Computed values

According to DD-r²SCANH, tetragonal LaBaO2Cl (P4mm) has a calculated band gap of 5.77 eV.
At the MS1 level, cubic PdSrTe (F-43m) shows a ΔEf of -1.03 eV atom⁻¹.
At the r²SCAN+D3(BJ) level, Te3SeO8 (Ama2) shows a volume of 15.8 A^3/atom. Experiment gives Te3SeO8 (P-1) a volume of 14.64 Å³/atom (diffraction).
At the HSE06 level, rhombohedral Pb2Ge2SeTe3 (R-3m) shows a calculated minimum direct band gap of 0.610 eV and a hole effective mass (harmonic mean over directions) of 0.086 m_e.
According to HSE06, orthorhombic NaRb2CsF4 (Imm2) has a calculated minimum direct band gap of 6.880 eV.
At the PET-MAD-S 1.6 (machine-learned potential) level, B19 MoRh (Pmma) shows a lowest zone-center optical phonon frequency (negative if imaginary) of 120.9 cm^-1.
At the HSE06 level, cubic Ga3BN4 (P-43m) shows an excess enthalpy over a mechanical mixture of F-43m BN and F-43m GaN of 215.9 meV/atom.
At the r²SCAN level, Y4AsBiSb2 (Cmmm) (-2.4% biaxial strain in the (001) plane) shows a lattice parameter a of 8.500 Å, a unit cell dimension b of 11.99 Å, a unit cell dimension c of 4.401 Å, a crystal density of 6.538 g/cm3, a mean NN distance of 2.969 Å and a shortest bond length from Bi to its first coordination sphere of 3.095 Å.
At the MS0 level, gamma-Si3N4 (Fd-3m) (+0.8% uniaxial strain along [001]) shows a strain energy per atom of 0.986 meV/atom and a uniaxial stress (+ tensile, − compressive) of 3.681 GPa.
According to PET-OMat-S (machine-learned potential), SrPtAl2 (R-3m) has a volume of 23.3 A^3/atom.
At the PBEsol level, Nb4B2SnSb (P-6m2) (on the lattice of Nb4B2SnAs) shows a calculated band gap of 0.00 eV.
According to r²SCAN+rVV10, monoclinic SnMoO2 (C2/m) has a ΔEf of -1.38 eV atom⁻¹.
At the PBEsol level, rhombohedral AlB (R-3m) (remark: without LO-TO splitting) shows a highest Γ-point phonon frequency of 997 cm^-1.
According to OFR2, Ge2N2O (Cmc21) has a ΔEf of -0.63 eV atom⁻¹.
At the HSE06 level, rhombohedral BiSrBaAsO6 (R3) shows a crystal density of 7.179 g/cm3, a mean NN distance of 2.058 Å, a lattice parameter a of 5.862 Å, a unit cell dimension c of 14.10 Å and an average nearest-neighbor distance at the 6-coordinate As site of 1.854 Å.
At the PBEsol level, tetragonal Mo2AgLaO8 (I-4) shows a volume of 13.6 A^3/atom.
According to PBEsol, rhombohedral HgCd4STe4 (R3m) has a lowest zone-center optical phonon frequency (negative if imaginary) of 17.95 cm^-1.
According to MS-PBEl, tetragonal HfZnAg2Te4 (I-42m) has a ΔEf of -0.33 eV atom⁻¹.
At the WC level, cubic Mo2MgO4 (Fd-3m) (6 GPa) shows an average DOS within approximately ±0.4 eV of the Fermi level of 0.457 states/eV per atom.
According to PBEsol, BeCN2 (I-42d) has a lowest zone-center optical phonon frequency (negative if imaginary) of 134.3 cm^-1, an average lattice thermal conductivity at room temperature of 23.88 W/(m K), a κL perpendicular to c at room temperature of 18.91 W/(m K), a c-axis κ_lat at room temperature of 33.80 W/(m K) and a lattice thermal conductivity (κxx + κyy + κzz)/3 at room temperature with one isotope per element of 23.91 W/(m K).
According to r²SCAN, hexagonal Al3MnTiHf2 (P6mm) (uniaxial strain ∥ [11-20]: +2%) (remark: doubtful) has a magnetization M of 0.31 μB per atom.
According to WC, Y2N (P-3m1) has a volume of 20.5 A^3/atom.
According to M11, monoclinic Cu2RbCsBrCl3 (Cm) has a calculated band gap of 8.58 eV.
At the HSE06 level, cubic SnLa3O (Pm-3m) ((001) in-plane biaxial strain of +0.8%) shows a volume of 26.0 A^3/atom.